DFT results

HoCoGe (space group Pnma) was studied in r2SCAN, where its cell volume per atom equals 17.3 Å³/atom.
Sb2Te3 (diantimony tritelluride) (space group Pnma) was studied in HSE06+D3, where its cell volume per atom equals 30.6 Å³/atom. Experimentally, Sb2Te3 (R-3m) has a volume of 31.97 Å³/atom (302 K, diffraction).
Within HSE06, Sc3AsTe3 (space group P21/m) is found to have a cell volume per atom of 26.9 Å³/atom.
Within r²SCAN+U, LiGaTiO4 (space group Imma) is found to have a cell volume per atom of 10.3 Å³/atom.
the Ga-Sn-Bi compound GaSn2Bi (space group I-42d) was studied in r²SCAN+rVV10, where its cell volume per atom equals 33.3 Å³/atom.
neodymium rhenium germanide (NdRe2Ge2) (space group C2/m) was studied in r2SCAN, where its cell volume per atom equals 19.0 Å³/atom.
Within r²SCAN+rVV10, KTl(CN)4 (potassium tetracyanothallate(III)) (space group I41/a) is found to have a cell volume per atom of 19.7 Å³/atom. Experimentally, KTl(CN)4 (I41/a) has a volume of 21.34 Å³/atom (295 K, diffraction).
holmium scandium oxide (Ho3ScO6) (space group R-3) was studied in r2SCAN, where its cell volume per atom equals 13.9 Å³/atom.
the Dy-Co-Cu compound Dy4CoCu3 (space group Pmm2) was studied in r2SCAN, where its cell volume per atom equals 20.7 Å³/atom.
Fe5GaAl2 (space group I4/mmm) (no spin) was studied in r2SCAN, where its cell volume per atom equals 11.1 Å³/atom.
Within r²SCAN+rVV10, ScSe (space group P63/mmc) is found to have a cell volume per atom of 20.4 Å³/atom. In experiments on ScSe (Fm-3m), the volume is 20.09 Å³/atom (diffraction).
Rb2WO4 (space group C2/m) was studied in r2SCAN, where its cell volume per atom equals 20.4 Å³/atom. In experiments on Rb2WO4 (C2/m), the volume is 20.38 Å³/atom (diffraction).
Within r2SCAN, Sc2RhB6 (space group Pbam) is found to have a cell volume per atom of 9.5 Å³/atom.
Within r2SCAN, Fe3Pt13 (space group Amm2) is found to have a cell volume per atom of 14.9 Å³/atom.
Within rev-vdW-DF2, LiBa2Ge (space group R3m) is found to have a cell volume per atom of 40.2 Å³/atom.
CdGaON (space group Pca21) was studied in r²SCAN+rVV10, where its cell volume per atom equals 13.3 Å³/atom.